Computed values

## triclinic Br₄Cd₃Cl₂ in P1̄
PBEsol+D3 results
remark: doubtful: it includes the strain energy of another functional's geometry
formation energy: -1.11 eV/atom

## tetragonal AlGa₂P₃ (100) in I4̄m2, slab thickness = 3.9 Å
HSE06@PBE results
electron affinity: 3.41 eV

## rhombohedral AsIn₂P in R3̄m
DFT-r2SCAN results
lattice constant a: 3.934 Å
lattice constant c: 19.58 Å
density: 6.370 g/cm³
mean distance to the nearest neighbour: 2.776 Å
shortest distance between two atoms: 2.755 Å

## rhombohedral indium oxide
HSE06@PBE results
theoretical band gap: 2.46 eV
measured: optical gap 3.7 eV (corundum (α))

## TiCuAl4 in P4/nmm, (100) surface, 8.1 Å film
DFT (LDA) results
remark: doubtful: it includes the strain energy of another functional's geometry
surface energy: 0.73 J/m2

## ZrMoSe2Te2 in Pm, sheet, 2 layers
rev-vdW-DF2 results
density of states within about 0.2 eV of the Fermi level: 0.527 states/eV per atom

## WMoS4 in P-6m2
PBE+D3(BJ) results
theoretical widest gap near the Fermi level: 0.815 eV
theoretical gap between filled and empty levels: 0.815 eV
measured: WMoS4 (alloy, P63/mmc): band gap 1.4 eV (photoluminescence at ambient conditions)

## orthorhombic MoReS₄ in Pmmn
rev-vdW-DF2 results
formation energy: -0.80 eV/atom

## orthorhombic B₂FeNi (010) in Amm2, slab thickness = 5.8 Å
DFT-PBE results
density of states within about 0.2 eV of the Fermi level: 0.634 states/eV per atom
spin polarisation near the Fermi level: -20.79 %
largest spin moment on one atom: 2.002 μB

## monoclinic Ga₂InN₄Sc in Pm, sulfur atom occupying a nitrogen lattice site (site 4 of 4), 1 out of 16
MACE-MPA-0 (machine-learned potential) results
substitution energy: 0.18 eV

## orthorhombic C₃TaTi₂ in Immm
DFT-PBE results
density of states within about 0.2 eV of the Fermi level: 0.272 states/eV per atom

## rhombohedral CHfNZr in R3m, neutral interstitial hafnium, 28-atom simulation cell, with respect to the elemental phases
DFT-PBE results
formation energy: 10.95 eV